{"compound": "SnHgAu2SeTe3", "space_group": "Cm", "method": "GGA-PBEsol", "formation enthalpy [eV per atom]": -0.07}
{"compound": "hexagonal chromium disilicide", "system": "-3.6% uniaxial strain along [0001]", "method": "r²SCAN", "⟨ε_⊥⟩ [%]": 0.859}
{"compound": "MgCd2HgTe4 (magnesium cadmium mercury telluride)", "space_group": "P3m1", "method": "LDA", "calculated direct band gap [eV]": 0.427}
{"compound": "BiBaAsO6", "space_group": "P312", "method": "GGA-PBEsol", "min. optical phonon freq. at Γ (imag. as negative) [cm⁻¹]": 89.58, "ε_∞ (isotropic average)": 4.221, "direction-averaged n(0)": 2.054, "birefringence (n_e − n_o)": -0.328}
{"compound": "beta-beryllium monoxide", "system": "-1% uniaxial strain along [110]", "method": "GGA-PBEsol", "remark": "without LO-TO splitting", "highest phonon wavenumber at q = 0 (without LO–TO splitting) [cm⁻¹]": 970, "expt.": "unstrained BeO (bromellite, P63mc): highest zone-centre phonon 1097 cm⁻¹ (Raman)"}
{"compound": "Au-Cu-Sn compound AuCu5Sn2", "space_group": "I4/mmm", "method": "optPBE-vdW", "density of states within about 0.2 eV of the Fermi energy [states/eV per atom]": 0.331}
{"compound": "Zr2Ta3Nb3O12 (zirconium tantalum niobium oxide)", "space_group": "P1", "method": "DSH", "calculated band gap [eV]": 2.29}
{"compound": "AuMnS2", "space_group": "R-3m", "system": "on the lattice of AuCoS2", "method": "LDA", "density of states within about 0.2 eV of the Fermi energy [states/eV per atom]": 0.307, "⟨v_F⟩ [10⁵ m/s]": 1.995, "spin polarisation near the Fermi level [%]": -74.61, "maximum spin magnetic moment on a single atom [μ_B]": 1.859}
{"compound": "wolframite-type nickel tungsten oxide", "system": "+0.75% biaxial strain in the (010) plane", "method": "B1WC", "remark": "not the ground state", "net magnetic moment μ [μB/atom]": 0.33}
{"compound": "Fe4Y2SiGe3", "space_group": "Amm2", "method": "r²SCAN", "remark": "doubtful: it relaxed to a cell whose proportions differ from the given one's by over 8%", "bulk elastic modulus [GPa]": 118}
{"compound": "Al3InN2As2", "space_group": "P3m1", "system": "+1.2% shear strain between [1-100] and [11-20]", "method": "HSE12s", "density of states within about 0.2 eV of the Fermi energy [states/eV per atom]": 0.036, "energy relative to the unstrained structure [meV atom⁻¹]": 0.292, "stress in shear [GPa]": 0.467}
{"compound": "γ-gallium monoselenide", "system": "-2% uniaxial strain along [1-100]", "method": "HSE06+D3", "calculated band gap [eV]": 2.00, "expt.": "unstrained GaSe (R3m): band gap 2.1 eV (Photoluminescence)"}
{"compound": "K3TeO4Cl", "space_group": "P-43m", "method": "MACE-MPA-0 (machine-learned potential)", "polycrystalline shear modulus in the Voigt-Reuss-Hill approximation [GPa]": 11.00, "aggregate Young's modulus Y (VRH) [GPa]": 28.72, "second-order elastic constant C11 [GPa]": 42.37, "second-order elastic constant C12 [GPa]": 15.62, "second-order elastic constant C44 [GPa]": 9.66, "polycrystalline Poisson's ratio ν (Hill average)": 0.305}
{"compound": "In3AlN4 (indium aluminum nitride)", "space_group": "P-43m", "method": "GGA-PBEsol", "atomic volume [Å³/atom]": 14.1}
{"compound": "BeCd3S4", "space_group": "P-43m", "method": "GGA-PBEsol", "atomic volume [Å³/atom]": 21.6}
{"compound": "Ca-Ag-Y compound Ca2AgY", "space_group": "P4mm", "method": "GGA-PBEsol", "ρ_0λ averaged over transport directions [10⁻¹⁶ Ω m²]": 21.77, "basal-plane ρλ [10⁻¹⁶ Ω m²]": 25.19, "polycrystalline Poisson's ratio ν (Hill average)": 0.262, "longitudinal wave speed c_L in a polycrystal [km s⁻¹]": 3.836, "v_t (polycrystal) [km s⁻¹]": 2.178, "Debye characteristic temperature from elastic data [K]": 230.1}
{"compound": "AlIn2P2As", "space_group": "I-4m2", "system": "+1.6% biaxial strain in the (001) plane, other dimensions held", "method": "PET-OMAD-S+D3(BJ) (machine-learned potential)", "remark": "without LO-TO splitting", "highest phonon wavenumber at q = 0 (without LO–TO splitting) [cm⁻¹]": 390}
{"compound": "Ba-Zr-Au-Ga compound BaZrAu2Ga2", "space_group": "Amm2", "method": "BEEF-vdW", "atomic volume [Å³/atom]": 23.8}
{"compound": "tin ditelluride (SnTe2)", "space_group": "P-3m1", "method": "BEEF-vdW", "remark": "without LO-TO splitting", "highest phonon wavenumber at q = 0 (without LO–TO splitting) [cm⁻¹]": 132}
{"compound": "ZnHgSn2O6 (zinc mercury tin oxide)", "space_group": "R3", "system": "on the lattice of ZnHgPb2O6", "method": "GGA-PBEsol", "calculated band gap [eV]": 0.00}
{"compound": "KNa2LaI6 (potassium sodium lanthanum iodide)", "space_group": "R3", "method": "HSE06+BSE", "remark": "doubtful", "ground-state direct-exciton binding energy [eV]": 1.374, "optical gap (lowest bright exciton) [eV]": 3.274, "BSE refractive index at 589 nm": 2.014}
{"compound": "La-Ni-Mg compound LaNi2Mg", "space_group": "R-3m", "system": "on the lattice of LaNi2In", "method": "r²SCAN", "calculated band gap [eV]": 0.00}
{"compound": "SmIr2Si2 (samarium iridium silicide)", "space_group": "I4/mmm", "method": "MACE-MPA-0 (machine-learned potential)", "remark": "without LO-TO splitting", "highest phonon wavenumber at q = 0 (without LO–TO splitting) [cm⁻¹]": 419}
{"compound": "La-Ir-Al compound LaIr5Al2", "space_group": "I4/mmm", "method": "PET-OMat-S (machine-learned potential)", "remark": "without LO-TO splitting", "highest phonon wavenumber at q = 0 (without LO–TO splitting) [cm⁻¹]": 354}
{"compound": "wurtzite GaN", "space_group": "P63mc", "system": "+2.25% shear strain between [1-100] and [11-20]", "method": "Stillinger-Weber (force field)", "min. optical phonon freq. at Γ (imag. as negative) [cm⁻¹]": 170.9}
{"compound": "Li3AgCl4", "space_group": "R3m", "system": "+1% biaxial strain in the (0001) plane", "method": "BLYP", "calculated band gap [eV]": 2.84}
{"compound": "scandium orthoaluminate (ScAlO3)", "space_group": "P21/m", "system": "+1.5% biaxial strain in the (100) plane", "method": "GGA-PBEsol", "remark": "without LO-TO splitting", "highest phonon wavenumber at q = 0 (without LO–TO splitting) [cm⁻¹]": 782}
{"compound": "V3W5", "space_group": "P4/mmm", "method": "MACE-MPA-0 (machine-learned potential)", "second-order elastic constant C44 [GPa]": 76.98, "polycrystalline Poisson's ratio ν (Hill average)": 0.356, "longitudinal wave speed c_L in a polycrystal [km s⁻¹]": 5.463, "v_t (polycrystal) [km s⁻¹]": 2.580, "Debye characteristic temperature from elastic data [K]": 349.4}
{"compound": "PdPbBr6", "space_group": "R-3m", "method": "GLLB-SC", "calculated band gap [eV]": 0.57}
{"compound": "CdSiN2", "space_group": "R-3m", "method": "r²SCAN", "density of states within about 0.2 eV of the Fermi energy [states/eV per atom]": 0.163, "⟨v_F⟩ [10⁵ m/s]": 2.238}
{"compound": "CsLiNiF6 (cesium lithium nickel fluoride)", "space_group": "P312", "method": "HSE", "min. optical phonon freq. at Γ (imag. as negative) [cm⁻¹]": 48.08}
{"compound": "rutile hafnium(IV) oxide", "system": "-1% biaxial strain in the (001) plane", "method": "GGA-PBEsol", "remark": "without LO-TO splitting", "highest phonon wavenumber at q = 0 (without LO–TO splitting) [cm⁻¹]": 817, "expt.": "unstrained HfO2 (P21/c): highest zone-centre phonon 773 cm⁻¹ (Raman scattering)"}